Simulation summary

| Compound | Symmetry | Case | measured | Functional | Remark | Result |
|---|---|---|---|---|---|---|
| double perovskite tricalcium tungstate | - | - | - | MS2 | - | average electron effective mass 1.14 mₑ |
| tetragonal AlNaSe$_{2}$ | I$\bar{4}$2d | - | - | evGW@r2SCAN | - | calculated E$_{g}$ 4.8 eV |
| ZrPtS4 | P2/m | -1% uniaxial strain along [001] | - | r2SCAN+D3(BJ) | - | orientationally averaged effective hole mass (harmonic average) 0.627 mₑ; strain energy E$_{s}$ 0.597 meV per atom; longitudinal stress in uniaxial tension (+) or compression (−) -0.928 GPa |
| rhombohedral carbonyl sulfide | R3m | at a pressure of 1.5 GPa | - | rev-vdW-DF2 | - | calculated minimum vertical band gap 4.413 eV |
| cubic CoHfMnRh | F$\bar{4}$3m | - | - | GGA-PBEsol | - | mean atomic volume 14 Å³ per atom |
| orthorhombic BaO$_{6}$SrZr$_{2}$ | Pmma | Pmma ordered phase, 67% dissimilar pairs | - | MACE-MPA-0 (machine-learned potential) | - | mean atomic volume 15 Å³ per atom |
| orthorhombic copper germanium sulfide | Imm2 | - | - | optB88-vdW | - | density of electronic states g(E) within roughly 0.2 eV on either side of the Fermi level 0.090 states/eV per atom |
| CaAgAs | P-62m | - | volume = 21.32 Å³/atom (diffraction) | MS-PBEl | - | mean atomic volume 22 Å³ per atom |
| monoclinic MoNbRu$_{4}$ | C2/m | - | - | GGA-PBEsol | without LO-TO splitting | top zone-centre optical mode 237 cm^-1 |
| tetragonal Al$_{10}$NbNi$_{2}$TaTi$_{2}$ | I4/mmm | - | - | r²SCAN | - | isotropic aggregate V$_{S}$ 3.982 km s⁻¹; θ$_{D}$ from the mean sound velocity 531.5 K |
| cubic GeSbZr$_{6}$ | Pm$\bar{3}$ | at the lattice parameters of Nb$_{6}$GeSb | - | OFR2 | - | density of electronic states g(E) within roughly 0.2 eV on either side of the Fermi level 1.074 states/eV per atom |
| rhombohedral Co$_{3}$Pd$_{2}$ | R$\bar{3}$m | AFM, alternating (11$\bar{2}$0) planes | - | HSE | - | net magnetization 0.0 μB per atom |
| Mg2Cd2ZnS5 | Imm2 | - | - | r²SCAN | - | mean atomic volume 23 Å³ per atom |
| monoclinic BiNaO$_{6}$Zr$_{2}$ | C2/m | - | - | mBJ | - | orientationally averaged effective hole mass (harmonic average) 1.691 mₑ |
| monoclinic Nb$_{4}$Zr | C2/m | - | - | optB86b-vdW | - | calculated E$_{g}$ 0.0 eV |
| Sc3AlN4 | P21/m | - | - | r²SCAN | - | mean atomic volume 11 Å³ per atom |
| K3TeF | Pm-3m | - | - | r²SCAN | - | orientationally averaged effective hole mass (harmonic average) 0.760 mₑ; Hill shear modulus 15.82 GPa; E$_{VRH}$ 38.76 GPa; single-crystal elastic constant C11 48.23 GPa; single-crystal elastic constant C12 11.15 GPa |
| hexagonal AlGa$_{2}$N$_{2}$Sb | P6$_{3}$mc | at a pressure of 1 GPa | - | r2SCAN+D3(BJ) | - | a 3.136 Å; c 22.36 Å; mass density 5.515 g/cm^3; average nearest-neighbor distance 2.042 Å; minimum first-shell coordination distance d$_{min}$ of Ga 1.931 Å; first-shell Ga bond distance (max.) 1.940 Å |
| monoclinic GeMn$_{16}$Sn | C2/m | uniaxial strain ∥ [010]: +1.2% | - | GGA-PBEsol | doubtful: the average over energy may be far from the value at the Fermi level itself, and can even change the other way | density of electronic states g(E) within roughly 0.4 eV on either side of the Fermi level 1.208 states/eV per atom |
| rhombohedral Hf$_{3}$Ir$_{2}$Ti$_{3}$ | R32 | - | - | r²SCAN | - | formation energy per atom -0.5 eV atom⁻¹ |
| orthorhombic B$_{2}$Co$_{4}$Nb | Cmmm | spin-unpolarized | - | GGA-PBEsol | - | mean atomic volume 10 Å³ per atom |
| LaAg3O4 | Pm-3n | - | - | HSE | - | mean atomic volume 14 Å³ per atom |
| WAu3 | Pmmn | +1.5% uniaxial strain along [010] | - | BLYP | - | mean atomic volume 18 Å³ per atom |
| hexagonal Sb$_{4}$Zr$_{5}$ | P6$_{3}$/mcm | -1% isotropic strain within the (11$\bar{2}$0) plane | - | r²SCAN | - | relative change in the (11$\bar{2}$0) interplanar spacing 0.889 % |
| rhombohedral C$_{2}$F$_{6}$S$_{2}$Se$_{6}$Zn | R$\bar{3}$ | - | - | DFT-LDA | - | calculated E$_{g}$ 0.0 eV |
| tetragonal MgPbSe$_{4}$Zn$_{2}$ | I$\bar{4}$2m | - | - | MACE-MPA-0 (machine-learned potential) | - | formation energy per atom -0.7 eV atom⁻¹ |
| monoclinic FInSe | C2/m | - | - | SCAN+rVV10 | - | mean atomic volume 21 Å³ per atom |
| cubic Cd$_{8}$Cu$_{3}$Ir | Pm$\bar{3}$m | - | - | PET-OMat-S (machine-learned potential) | - | mean atomic volume 21 Å³ per atom |
| cubic CaF$_{6}$In | Fm$\bar{3}$m | +1.5% isotropic strain within the (001) plane | - | GGA-PBEsol | doubtful: the average over energy may be far from the value at the Fermi level itself, and can even change the other way | density of electronic states g(E) within roughly 0.2 eV on either side of the Fermi level 1.705 states/eV per atom |
| rhombohedral Co$_{3}$CuW$_{2}$ | R$\bar{3}$m | - | - | PET-OMat-S (machine-learned potential) | - | mean atomic volume 12 Å³ per atom |
| trigonal CoIrO$_{6}$Pb | P$\bar{3}$1c | - | - | PBEsol+DMFT | - | largest paramagnetic-state d-shell local moment at long times 0.072 μ_B; max. instantaneous d moment 1.220 μ_B; quasiparticle mass renormalization 1.032 |
| trigonal Al$_{2}$Bi$_{3}$Ga | P3m1 | at the lattice parameters of GaAl$_{2}$Sb$_{3}$ | - | r2SCAN0 | - | calculated minimum vertical band gap 0.998 eV |